First-principles data

Calculations on GeSi (space group P6_3mc) ((0001) plane strained biaxially by -3%) with DFT (PBEsol) (remark: doubtful: differences from other cells or methods may come from unequal k-meshes, smearings or other settings; without LO-TO splitting) yield a maximum zone-center phonon frequency (no LO-TO splitting) of 511 cm^-1. Experiment gives Si0.5Ge0.5 (diamond-type random alloy, Fd-3m) a highest zone-centre phonon of 490 cm⁻¹ (film, 300 K, Raman scattering).